formula  space group  system  theory  remark  result  measured
rock-salt ScN  Fm-3m  +2% uniaxial strain along [001], other dimensions held  PET-OMAD-S (machine-learned potential)  -  E_strain 5.240 meV per atom; longitudinal stress in uniaxial tension (+) or compression (−) 7.261 GPa  -
Mg2ZnO3  I4/mmm  +1.5% (001) biaxial strain  rigid-ion Morse (force field)  -  E_strain 4.043 meV per atom; average in-plane stress (σ_xx + σ_yy)/2 (tensile > 0) 4.429 GPa  -
B2 ScRu  Pm-3m  -  DFT-r2SCAN  -  λ_ep 0.368; average distance an electron travels between collisions at room temperature 11.12 nm  -
TiN  Fm-3m  on the lattice of TiC  DFT-PBEsol  -  bulk modulus K 228 GPa  unstrained TiN (rock-salt, Fm-3m): bulk modulus 318 GPa
ZrAl3  Pm-3m  using the ZrIr3 cell parameters  PET-OMAD-S (machine-learned potential)  without LO-TO splitting  ω_max(Γ) 380 1/cm  -
VSe  P6_3/mmc  -  DFT-PBE  not the ground state  D(E) averaged from about 0.2 eV below to about 0.2 eV above E_F 0.745 states/eV per atom; Fermi-surface average of v_F 2.693 10⁵ m/s; spin polarization near E_F 51.22 %; largest local magnetic moment (spin contribution) 2.013 Bohr magnetons  -
half-Heusler TiPtGe  F-43m  -  DFT-PBEsol  -  lattice parameter a 5.918 Å; crystallographic density D_x 10.11 g/cm³; average distance from each atom to its closest neighbor 2.563 Å; shortest Ge nearest-neighbour distance 2.563 Å; longest Ge bond length in the first coordination shell 2.563 Å  a = 5.935 Å (powder, diffraction)
YAlN2  P3m1  +3% (0001) biaxial strain  DFT-PBEsol  -  bulk modulus K 126 GPa  -
TiNi2Al  Fm-3m  -  DFT-PBEsol  -  lattice parameter a 5.828 Å; crystallographic density D_x 6.450 g/cm³; average distance from each atom to its closest neighbor 2.524 Å  a = 5.87 Å, density 6.38 g/cm³ (DO3)
GaAlP2  P-4m2  -2% (001) biaxial strain  DFT-PBEsol  -  c13 68.87 GPa; c33 149.7 GPa; c44 62.40 GPa; E_strain 7.445 meV per atom; Poisson's ratio (Hill) 0.279; polycrystalline P-wave velocity 6.937 km s⁻¹  -
BaAlGeH  P3m1  -  GW (G0W0@PBE)  doubtful: the step to a band edge, which was taken from another method's bands, may not hold here  calculated E_gap 1.1 eV  -
CdZn2Te3  I-4m2  -  DFT-PBEsol  -  heat of formation -0.4 eV atom⁻¹  -
Cu3Au-type PdCu3  -  -0.8% (001) biaxial strain  optB86b-vdW  -  D(E) averaged from about 0.2 eV below to about 0.2 eV above E_F 0.374 states/eV per atom; E_strain 0.919 meV per atom; average in-plane stress (σ_xx + σ_yy)/2 (tensile > 0) -1.354 GPa  -
LaIn3  Pm-3m  +3% [110] uniaxial strain  revPBE  doubtful  Fermi-surface average of v_F 5.690 10⁵ m/s  -
Sc2AgRh  P4/mmm  -  PET-OMAD-S (machine-learned potential)  -  G_Hill 41.69 GPa; Hill Young's modulus E_H 111.4 GPa; maximum zone-centre vibrational frequency of the computational cell 266.2 1/cm; energy of mixing ΔE_mix (reference states: ScRh and ScAg, both in space group Pm-3m) 43.58 meV per atom; Poisson's ratio (Hill) 0.337; polycrystalline P-wave velocity 4.877 km s⁻¹  -
ZrTa3C4  Pm-3m  -  DFT-PBEsol  -  D(E) averaged from about 0.4 eV below to about 0.4 eV above E_F 0.299 states/eV per atom; G_Hill 225.6 GPa; Hill Young's modulus E_H 547.2 GPa; maximum zone-centre vibrational frequency of the computational cell 664.7 1/cm; Poisson's ratio (Hill) 0.213; polycrystalline P-wave velocity 7.036 km s⁻¹  -
L12 Zr3Al  -  at p = 4 GPa  DFT-PBEsol  -  volume 20 Å^3/atom  Zr3Al (Pm-3m) at ambient pressure: volume 21.18 Å³/atom (diffraction)
NbIn  Pm-3m  -  DFT-PBE  -  volume 20 Å^3/atom  -
LiBGeO4  I-4  -  DFT (LDA)  doubtful  hole effective mass (harmonic mean over directions) 3.266 mₑ  -
HfWCN  P3m1  -  DFT-r2SCAN  -  heat of formation -0.7 eV atom⁻¹  -
rock-salt CaS  Fm-3m  at 4 GPa  DFT-r2SCAN  -  hole effective mass (harmonic mean over directions) 0.488 mₑ  -
θ-TaN  P-6m2  +2.25% [1-100] uniaxial strain  DFT-r2SCAN  without LO-TO splitting  ω_max(Γ) 538 1/cm  -
HfCo2Si2  I4/mmm  -  rSCAN  -  calculated E_gap 0.0 eV  -
perovskite KMgF3  -  -  DFT (LDA)  -  bulk modulus K 89 GPa  bulk modulus 75.1 GPa (adiabatic)